NaLi2Se9 in Imm2, no. 44 by r²SCAN (remark: without LO-TO splitting) → highest Γ-point phonon frequency 294 1/cm
WMoRh2 in Pmm2, no. 25 by r²SCAN → formation energy from the elements -0.17 eV atom⁻¹
orthorhombic copper germanate by rVV10 (remark: not the ground state) → mean atomic volume 12.3 Å3/atom [experimental value: volume = 11.95 Å³/atom (diffraction)]
Sn5SSe4 in C2/m, no. 12 by r²SCAN → mean atomic volume 26.7 Å3/atom